Computed values

Experimentally, AgCNS (C2/c) has a band gap of 3.4 eV (powder, nanostructure, diffuse reflectance). With GGA-PBEsol, we obtain for AgCNS (space group C2/c) a calculated widest gap in the density of states around E$_F$ of 2.218 eV and a calculated gap between the highest occupied and lowest unoccupied levels of 2.218 eV.
With HSE, we obtain for Sr$_3$Al$_2$Sn$_2$(100) (space group Immm) (8.9 Å film) a vacuum work function of 3.38 eV.
Calculations on the (010) surface of BaPt2InSn (space group P21/m) (4.7 Å film) with r²SCAN yield a surface energy of 0.72 J/m2.
With GGA-PBEsol, we obtain for the (001) surface of BaAuGa2 (space group Cmcm) (3.6 Å film) a surface energy of 0.88 J/m2.
Calculations on HfZr$_3$Co$_4$Zn$_4$ (space group Cm) with PET-OMat-S (machine-learned potential) yield an atomic volume of 15.4 Å³/atom.
Calculations on Sc$_6$BiSe$_3$(100) (space group P2$_1$/m) (10.0 Å film) with optB88-vdW yield a vacuum work function of 3.16 eV.
With HSE, we obtain for cobalt incorporated on the aluminum sublattice (CoAl) in YAP (YAlO$_3$) (1 in 8) an a-axis lattice constant of 5.375 Å, a lattice constant b of 7.356 Å, a unit-cell edge length c of 5.183 Å, an average bond length at the dopant site (6 nearest neighbors) of 1.975 Å and a relative variation of the volume per atom of 1.160 %.
With DFT-LDA, we obtain for the (111) surface of VPd3 (space group Pm-3m) (11.1 Å film) a net spin moment of 0.26 μB/atom.
Calculations on Ga7AlSiAs7 (space group P1) (far pair) with DFT-LDA yield a calculated widest gap in the density of states around E$_F$ of 0.552 eV and a calculated gap between the highest occupied and lowest unoccupied levels of 0.000 eV.
Calculations on the (100) surface of Rh2PtIn (space group I4/mmm) (6.0 Å film) with HSE (remark: doubtful: it includes the strain energy of another functional's geometry) yield a surface energy of 1.76 J/m2.
With rVV10, we obtain for a 2D sheet of ZrPt$_4$S$_5$Se$_5$ (space group Cm) (2 layers) (remark: doubtful) a VBM depth below vacuum of 5.53 eV.
With r²SCAN, we obtain for a neutral vacancy on the nickel sublattice (VNi) (site 3 of 3) in Ni$_7$Sn (space group P-6m2) (24-atom cell) a density of states N(E) averaged over approximately E$_F$ ± 0.4 eV of 1.120 states/eV per atom, a spin polarisation in the vicinity of the Fermi level of -61.38 %, a net μ$_{spin}$ per cell of 10.2 μ_B and a maximum local spin moment of 0.838 μ_B.
As measured, AgInO2 (R-3m) has a volume of 14.63 Å³/atom (diffraction). With PBE0, we obtain for delafossite AgInO$_2$ (space group R-3m) an atomic volume of 14.8 Å³/atom.
Calculations on MnCuGa (space group P-62m) with PET-OMat-S (machine-learned potential) (remark: without LO-TO splitting) yield a top zone-centre optical mode of 231 cm⁻¹.
With r2SCAN+rVV10, we obtain for MgInVCl$_6$(11-20) (space group P312) (9.5 Å film) (remark: doubtful: the result may have an error that comes from the set-up or the analysis) a maximum local spin moment of 1.836 μ_B.
With optB88-vdW, we obtain for Ca$_3$Pd$_2$As$_4$(001) (space group C2/m) (16.1 Å film) a density of states N(E) averaged over approximately E$_F$ ± 0.2 eV of 0.434 states/eV per atom.